Calculated properties

Compound & Space group & Case & measured & Theory & Remark & Highest Γ-point phonon frequency [1/cm] \\
\hline
B$_3$PAsSb & P3m1, no. 156 & -1.5% isotropic strain within the (0001) plane & - & PET-MAD-S 1.6 (machine-learned potential) & without LO-TO splitting & 808 \\
GaBrI2 & Cm & on the lattice of AlBrI2 & - & rVV10 & without LO-TO splitting & 273 \\
BeNaAgSiSe$_4$ & I$\bar{4}$, no. 82 & - & - & DFT (PBEsol) & without LO-TO splitting & 501 \\
Zr$_2$TiNb$_6$ & Fmmm, no. 69 & at p = 6 GPa & - & r2SCAN meta-GGA & without LO-TO splitting & 197 \\
BeZnGe$_2$As$_4$ & I$\bar{4}$, no. 82 & -0.5% [110] uniaxial strain & - & DFT (PBEsol) & without LO-TO splitting & 520 \\
InP & P4$_2$/mnm, no. 136 & - & InP (F-43m): highest zone-centre phonon 304 cm⁻¹ (at room temperature, by Raman scattering, on a single crystal) & PET-OMAD-S (machine-learned potential) & without LO-TO splitting & 338 \\
Ga$_4$NPSbAs & I$\bar{4}$, no. 82 & - & - & r2SCAN meta-GGA & without LO-TO splitting & 530 \\
HfCuGa2 & P4/mmm & - & - & PET-OMAD-S (machine-learned potential) & without LO-TO splitting & 210 \\